We ran PBE on Zr₂Au₂In in P4/mbm and found that its theoretical band-gap energy is 0.00 eV.
When CuPt-ordered InGaP₂ is calculated with PBEsol, the theoretical band-gap energy is 0.66 eV. Experiment gives it a band gap of 1.85 eV (CuPt-ordered, 298 K, ordered alloy, smallest gap observed).
We ran HSE06@PBE on brucite MgH₂O₂ in P3̄m1 (strained +2.25% in shear between [0001] and [11̄00]) and found that its theoretical band-gap energy is 6.34 eV.
When HfSnSi2O8 in I-4m2 (+2% biaxial strain in the (110) plane) is calculated with PBE, the theoretical band-gap energy is 2.40 eV.
We ran HSE06@PBE on Ba₂CdB₆O₁₂ in R3̄ (strained +3% in shear between [11̄00] and [0001]) and found that its theoretical band-gap energy is 5.99 eV. In the lab, unstrained Ba2CdB6O12 (R-3) shows a band gap of 4.59 eV (powder, UV-vis-NIR diffuse reflectance).
We ran HSE06@PBE on Al₂B₂N₃As in Pmm2 (under 2 GPa) and found that its theoretical band-gap energy is 1.62 eV.
We ran r2SCAN+D3(BJ) on Ge₇Si in P3m1 and found that its theoretical band-gap energy is 0.41 eV.
We ran HSE03 on YLu₃Ni₄Sb₄ in P4̄3m (under 12 GPa) and found that its theoretical band-gap energy is 0.31 eV.
We ran HSE06 on a 2D sheet of GeSe (in-plane ε_xx = ε_yy = +3%) and found that its theoretical band-gap energy is 1.60 eV.
We ran HSE06@PBE on In₃GaSe₂S₂ in P3m1 (-2% isotropic strain within the (0001) plane) and found that its theoretical band-gap energy is 1.65 eV.
When GeZr₄O₁₀ in I4/mmm (under 8 GPa) is calculated with PBEsol, the theoretical band-gap energy is 0.31 eV.
We ran LDA on In2AlNAs2 in P3m1 (at 4.5 GPa) and found that its theoretical band-gap energy is 0.00 eV.
We ran mBJ on Ga₃Al₃As₅Sb in Cm (+1% isotropic strain within the (001) plane) and found that its theoretical band-gap energy is 1.26 eV.
We ran PBEsol on SnGeSi₂O₈ in P2/m (+1.5% isotropic strain within the (001) plane) and found that its theoretical band-gap energy is 2.24 eV.
When 8H-ZnS in P63mc (+0.75% uniaxial strain along [0001]) is calculated with HSE06@PBE, the theoretical band-gap energy is 3.14 eV. Experimentally, unstrained ZnS (8H, P63mc) has a band gap of 3.83 eV.
When a 2D sheet of PbO (in-plane uniaxial ε = -1.2%, ⊥ shortest lattice translation) is calculated with HSE03, the theoretical band-gap energy is 3.50 eV.
We ran HSE06@PBE on BeZnSTe in Cm and found that its theoretical band-gap energy is 2.54 eV.
When Y₂Sc₂InN₅ in I4mm (+2% equibiaxial strain in (001), other strain components zero) is calculated with r²SCAN, the theoretical band-gap energy is 0.74 eV.
When GaSc₂N₃ in P3m1 is calculated with r²SCAN, the theoretical band-gap energy is 1.24 eV.
When SrCa2F6 in I4/mmm (-1% biaxial strain in the (001) plane) is calculated with r2SCAN+D3(BJ), the theoretical band-gap energy is 7.78 eV.
We ran HSE06@PBE on Sr₂HfZrO₆ in P4/mbm and found that its theoretical band-gap energy is 5.64 eV.
We ran HSEsol on alpha-Mg₃Sb₂ (-2.25% equibiaxial strain in (0001), other strain components zero) and found that its theoretical band-gap energy is 0.68 eV. When unstrained Mg3Sb2 (P-3m1) is measured, the band gap is 0.82 eV (0 K).
We ran AM05 on trigonal Te in P3121 (+2% biaxial strain in the (0001) plane) (remark: doubtful: the gap is so narrow that the bands may be crossed or inverted) and found that its theoretical band-gap energy is 0.06 eV. When unstrained Te (P3121) is measured, the band gap is 0.34 eV (300 K).
When Sc₂GeSiO₇ in C2/m (ordered, space group C2/m, 100% unlike pairs) is calculated with PBE0, the theoretical band-gap energy is 7.27 eV.